First-principles data

Within PET-OMat-S (machine-learned potential), Li8Sn (I4/mmm) is found to have an elastic modulus C44 of 10.96 GPa, a polycrystalline Poisson's ratio ν (Hill average) of 0.319, a polycrystalline longitudinal sound velocity of 4.184 km s⁻¹, a transverse sound velocity vt of the polycrystalline aggregate of 2.158 km s⁻¹ and a θD^el of 269.8 K.
Zr4MoN4 (I4/m, No. 87) (+0.75% biaxial strain in the (001) plane) was studied in PBEsol, where its average DOS within approximately ±0.2 eV of the Fermi level equals 0.251 states/eV per atom, its ΔE vs. the undeformed cell equals 2.589 meV atom⁻¹ and its mean in-plane stress (negative in compression) equals 4.449 GPa.
In6NP4As (P3m1, No. 156) was studied in GFN1-xTB (tight binding) (remark: without LO-TO splitting), where its ω_max(Γ) equals 406 1/cm.
Al3Sc2In2N7 (I4/mmm) (-1.5% biaxial strain in the (001) plane) was studied in r2SCAN, where its atomic volume equals 10.5 Å^3/atom.
Within r2SCAN, Pd4NiCuSn2 (Pmmm, No. 47) (+4.5% shear strain between [010] and [001]) is found to have a lowest zone-center optical phonon frequency (negative if imaginary) of 81.37 1/cm.
Within SCAN+rVV10, Ti2S2TeSe (Pmc21, No. 26) (remark: doubtful: it includes the strain energy of another functional's geometry) is found to have a formation energy from the elements of -1.29 eV per atom.
Pd3In (Pm-3m, No. 221) (-0.8% uniaxial strain along [111]) was studied in PBEsol, where its average DOS within approximately ±0.2 eV of the Fermi level equals 0.823 states/eV per atom, its Fermi-surface average of vF equals 3.530 10⁵ m/s, its ΔE vs. the undeformed cell equals 0.672 meV atom⁻¹ and its stress along the uniaxial loading direction (positive for tension) equals -1.586 GPa.
Within HSE06, C26H18N4Ni (Cmc21) (at 4 GPa) is found to have a calculated energy band gap of 1.99 eV.
Cs2SnF6 (Fm-3m, No. 225) was studied in LDA, where its K0 equals 31 GPa.
NaCa4Ta3O12 (Im-3m, No. 229) was studied in HSE06, where its calculated density equals 5.894 g/cm^3, its mean nearest-neighbour distance equals 2.123 Å, its a equals 8.027 Å and its average distance from the Ca site to its 12 nearest neighbors equals 2.840 Å.
chalcopyrite MgGeP2 (+2% biaxial strain in the (001) plane) was studied in PBEsol, where its hole conductivity effective mass (directional harmonic mean) equals 0.261 mₑ, its optical transition energy (median) equals 4.057 eV, its ΔE vs. the undeformed cell equals 3.681 meV atom⁻¹ and its mean in-plane stress (negative in compression) equals 1.336 GPa.
In the lab, TaSi2 (P6422) shows a volume of 14.47 Å³/atom (diffraction). Within PBEsol, C40 TaSi2 (P6422, No. 181) is found to have an atomic volume of 14.4 Å^3/atom.
Within PBE+U, Na3V2MnO6 (P-1, No. 2) is found to have an atomic volume of 11.1 Å^3/atom.
Within PBEsol, MnCo2In3 (P4/mmm, No. 123) is found to have a K0 of 121 GPa.
Within SevenNet-l3i5 (machine-learned potential), SrCuSe2 (Cmcm) (+2.4% biaxial strain in the (001) plane, other dimensions held) is found to have a ΔE vs. the undeformed cell of 7.546 meV atom⁻¹ and a mean in-plane stress (negative in compression) of 1.760 GPa.
Fe4PtPd3 (P4/mmm) was studied in HISS, where its average DOS within approximately ±0.2 eV of the Fermi level equals 0.309 states/eV per atom, its DOS spin polarization near EF equals -37.25 % and its maximum local spin moment equals 3.516 μ_B.
Within r2SCAN, Ba2CdSe2F2 (P-4m2, No. 115) (+3.6% shear strain between [100] and [001]) is found to have an optical transition energy (median) of 6.058 eV, a ΔE vs. the undeformed cell of 3.189 meV atom⁻¹ and a τ_shear of 1.125 GPa.
SrPO3 (I4/mmm, No. 139) was studied in revM06, where its calculated energy band gap equals 4.02 eV.
In experiments on unstrained SnSe2 (P-3m1), the band gap is 1.23 eV (piezoreflectance and absorption). SnSe2 (R-3m, No. 166) (+3% uniaxial strain along [11-20], other dimensions held) was studied in rev-vdW-DF2, where its calculated energy band gap equals 0.00 eV.
Within r²SCAN-L, Au2B (Pnnm, No. 58) (at 4 GPa) is found to have an average DOS within approximately ±0.4 eV of the Fermi level of 0.309 states/eV per atom.
TiSnSSe3 (Cm, No. 8) was studied in r²SCAN+rVV10, where its average distance from the Ti site to its 6 nearest neighbors equals 2.565 Å.
Li2TaO3 (Immm, No. 71) was studied in BLYP, where its average DOS within approximately ±0.2 eV of the Fermi level equals 0.192 states/eV per atom.
Within HSE06, Sn3Ge2Si7 (P3m1) (+1% biaxial strain in the (11-20) plane) is found to have a calculated energy band gap of 0.62 eV.
Ca2MgAg4Al3 (P-4m2, No. 115) was studied in PBEsol, where its calculated energy band gap equals 0.00 eV.
Within PBEsol, Co2Pt2Ni3 (R-3m, No. 166) (-3.6% uniaxial strain along [1-100]) is found to have an average DOS within approximately ±0.2 eV of the Fermi level of 1.256 states/eV per atom, a DOS spin polarization near EF of -72.56 %, a maximum local spin moment of 1.811 μ_B, a ΔE vs. the undeformed cell of 17.69 meV atom⁻¹ and a stress along the uniaxial loading direction (positive for tension) of -13.07 GPa.
ZrTi3S8 (R-3m) was studied in r²SCAN+D3(BJ), where its electron effective mass equals 0.54 mₑ.
Within r²SCAN+rVV10, Bi2Ga2S3Te3 (R3m, No. 160) is found to have an atomic volume of 26.4 Å^3/atom.
Within RPA@r²SCAN, ZrTiFe2Ir2Si2 (P-4m2, No. 115) is found to have a formation energy from the elements of -0.57 eV per atom.
Within rev-vdW-DF2, BI3 (P63/m) (at 8 GPa) is found to have an elastic modulus C33 of 76.71 GPa, an elastic modulus C44 of 17.43 GPa and a polycrystalline Poisson's ratio ν (Hill average) of 0.278.
Within r²SCAN+D3(BJ), C2H4P4 (Cc, No. 9) is found to have a hole conductivity effective mass (directional harmonic mean) of 1.192 mₑ.
C4H9N7 (P21/m, No. 11) was studied in PBEsol+D3(BJ) (remark: doubtful), where its electron effective mass equals 2.26 mₑ.
K2CaMn2Te4 (Cm, No. 8) was studied in PBEsol, where its calculated energy band gap equals 0.98 eV.